First-principles data

We ran GGA-PBE on the (111) surface of protactinium pentoxide [C2/c] and found that its ionisation energy is 6.4 eV.
We ran r²SCAN+rVV10 on Cs2TiO3 [Cmcm] and found that its net spin moment is 0.0 μ_B/atom.
Measurements on SrTa2O6 (Pnma) find a volume of 13.12 Å³/atom (diffraction). We ran r2SCAN meta-GGA on strontium metatantalate [P$\bar{3}$1m] and found that its volume is 14 Å3/atom.
When InTlAc$_2$ [Pm$\bar{3}$m] is calculated with r²SCAN+rVV10, the volume is 34 Å3/atom.
We ran r2SCAN meta-GGA on AcMg2Pd2 [I4/mmm] and found that its E$_{form}$ is -0.7 eV atom⁻¹.
We ran r²SCAN+rVV10 on TlOs$_2$P$_2$ [I4/mmm] and found that its volume is 20 Å3/atom.
We ran r2SCAN meta-GGA on the (01$\bar{1}$5) surface of MgLiF$_3$ [R3c] and found that its γ$_{surf}$ is 0.9 J/m².
We ran VASP (PBEsol with hybrid band edges) on a solid solution of 50 mol% ZnTe in CdTe, As-doped at a level of 10^18.2 cm⁻³, after growth at 1000 °C with anion share 0.7 and found that its decimal logarithm of the hole number density per cubic centimetre is 17.97, its acceptor depth is 0.0612 eV, its decimal logarithm of the compensation charge density in cm⁻³ is 16.22 and its supersaturation of the dopant is -0.205 eV.
When InAgLa$_2$ [Fm$\bar{3}$m] is calculated with GGA-PBE, the E$_{form}$ is -0.4 eV atom⁻¹.
When PtPd$_2$Sc$_3$Gd$_3$ [P$\bar{6}$2m] is calculated with r2SCAN meta-GGA, the net spin moment is 2.7 μ_B/atom.
When lithium borocarbide [P6$_3$/mmc] is calculated with r2SCAN meta-GGA, the mass per unit volume is 2.17 g cm⁻³, the formation energy with respect to competing phases is -87 meV per atom and the cohesion energy is 5.58 eV atom⁻¹.
We ran GGA-PBE on the (001) surface of BaAl2 [P4/nmm] and found that its WF is 2.1 eV.
We ran r2SCAN meta-GGA on SnZnPb$_3$Ge$_4$O$_{14}$ [P1] and found that its calculated direct band gap is 3.11 eV.
When the (011) surface of aluminum antimonate [Pnc2] is calculated with r²SCAN+rVV10 (remark: may be polar), the γ$_{surf}$ is 2.0 J/m².
We ran r²SCAN+D4 on CuLiTe [P4/nmm] and found that its volume is 19 Å3/atom.
When SrSI [P2$_1$/c] is calculated with rev-vdW-DF2, the net spin moment is 0.0 μ_B/atom.
In experiments on BiOBr (P4/nmm), the smallest direct gap is 3.0 eV (293 K, optical absorption). We ran HSE06 hybrid DFT on tetragonal bismuth oxybromide and found that its calculated direct band gap is 3.34 eV.
When GeHMe2(N1CCC1), 110 °C is calculated with PySCF (B3LYP, small basis), the TS energy on the oxide surface is 0.23 eV, the energy of reaction on the oxide is -0.42 eV, the log (base 10) of the selectivity factor for oxide is 12.7 and the log₁₀ of the saturation dose for coating the hole, in Pa·s is 6.08.
When BaY2In3 [P4/mmm] is calculated with GGA-PBE, the mass per unit volume is 6.03 g cm⁻³, the formation energy with respect to competing phases is 16 meV per atom, the cohesion energy is 3.34 eV atom⁻¹ and the N(E$_F$) is 0.70 per eV per atom.
We ran VASP (PBE) on 10 µm of 3C-AlGa3N4, doped to 1e16 cm⁻³ and found that its reverse breakdown voltage V$_{BR}$ is 1070 V, its maximum field strength at breakdown is 2.06 MV/cm, its log10 tunnel current at BV is -6.06 A/cm² and its E(α$_n$ = 10⁴ cm⁻¹) is 2.74 MV/cm.
We ran r2SCAN meta-GGA on lithium aluminum selenide [Pna2$_1$] and found that its mass per unit volume is 3.42 g cm⁻³, its formation energy with respect to competing phases is -101 meV per atom and its cohesion energy is 3.82 eV atom⁻¹.
When the (111) surface of PbPd$_2$Li [Fm$\bar{3}$m] is calculated with GGA-PBE, the γ$_{surf}$ is 0.7 J/m².
We ran GGA-PBE on the (100) surface of NaCl-type yttrium arsenide and found that its WF is 4.0 eV.
When OsErSi [P$\bar{6}$2m] is calculated with r2SCAN meta-GGA (remark: 4f levels left out), the calculated energy band gap is 0.0 eV.
We ran r²SCAN+rVV10 on PbLa$_4$ [I4/m] and found that its E$_{form}$ is -0.4 eV atom⁻¹.
When K2SiH3Br [R3m] is calculated with GGA-PBE, the calculated direct band gap is 3.14 eV.
We ran HSE06 hybrid DFT on HgAg$_2$OBr$_2$ [Cmc2$_1$] and found that its calculated energy band gap is 1.7 eV.
When ScZnCu$_3$S$_4$ [P1] (ISPIN = 1) is calculated with r2SCAN meta-GGA, the E$_{form}$ is -0.9 eV atom⁻¹.
We ran r²SCAN+rVV10 on EuSb2Zn2 [P-3m1, no. 164] and found that its volume is 26 Å3/atom.
We ran r2SCAN meta-GGA on HgTi$_2$N [P6$_3$/mmc] and found that its net spin moment is 0.0 μ_B/atom.
We ran r²SCAN+rVV10 on SnICl [Pnma] and found that its volume is 32 Å3/atom.
We ran r2SCAN meta-GGA on Mg$_3$NF$_3$ [Pm$\bar{3}$m] and found that its E$_{form}$ is -2.8 eV atom⁻¹.